Formula; Space group; System; lab value; Functional; Remark; Result
rutile manganous fluoride; -; Ni_Mn center, 1 in 8; undoped MnF2 (rutile, P42/mnm): band gap 9.0 eV; PBEsol; -; "computed widest DOS gap near the Fermi level EF 0.955 eV; computed gap between the highest occupied and lowest unoccupied levels 0.955 eV"
CsRb6Na5O12; Pmm2; -; -; r2SCAN; -; formation energy per atom -1.1 eV per atom
hexagonal SnWSe₄; P6̄m2; Sb_Se center (next to 3 W), 6.25% Sb; -; PBEsol; doubtful: the average over energy may be far from the value at the Fermi level itself, and can even change the other way; density of states within about 0.4 eV of the Fermi energy 0.337 states/eV per atom
orthorhombic WGeSi; Cmcm; -; -; PET-OMat-S (machine-learned potential); -; bulk modulus B0 188 GPa
monoclinic AlGaAs₂; Cm; Zn_Ga center (site 2 of 2), 1 in 9; -; LDA; doubtful: it includes the strain energy of another functional's geometry; substitutional energy 0.9 eV
orthorhombic Al₂GaAs₃ (001) surface; Immm; 5.6 Å film; -; PBEsol; -; density of states within about 0.2 eV of the Fermi energy 0.634 states/eV per atom
NaAuO2; C2/m; (100) surface, 11.9 Å film; -; MACE-MPA-0 (machine-learned potential); -; surface formation energy 0.3 J/m2
HfPt2SSe5; Cm; sheet, 2 layers; -; LDA; doubtful: the cells may differ in a second way, such as a distortion that only some of them made, so their differences needn't come from the stated change; computed VBM–CBM gap 0.5 eV
tetragonal Cu₄KS₃; P4/mmm; Kᵢ× center, 32-atom cell; -; vdW-DF2; doubtful; density of states within about 0.4 eV of the Fermi energy 0.334 states/eV per atom
orthorhombic lithium metagermanate; Cmc2₁; -; optical gap 6.0 eV; HSE06@PBE; -; computed smallest direct gap 5.599 eV
rutile tin(IV) oxide; -; Si_Sn center, 1 in 8; -; PBE; doubtful; substitutional energy -1.9 eV
NbSn2S4Se2; Cm; -; -; LDA; doubtful: it includes the strain energy of another functional's geometry; formation energy per atom -0.6 eV per atom
monoclinic SnGe₂O₆ (001) surface; C2/c; 10.6 Å film; -; r2SCAN; -; "avg. NN distance rNN 1.791 Å; z_max − z_min of the slab's atomic positions 9.577 Å; shortest interatomic distance 1.719 Å"
WC-type niobium(III) nitride (112̄0) surface; -; 8.9 Å film; NbN (phase not stated): work function 3.92 eV; PBE; -; workfunction 4.1 eV
orthorhombic molybdenum hemicarbide (001) surface; Pbcn; 10.4 Å film; -; PBE; -; density of states within about 0.2 eV of the Fermi energy 0.745 states/eV per atom
W2SSe3; P3m1; neutral Se vacancy (site 1 of 3), 24-atom cell; -; HSEsol; -; "computed widest DOS gap near the Fermi level EF 1.066 eV; computed gap between the highest occupied and lowest unoccupied levels 1.066 eV"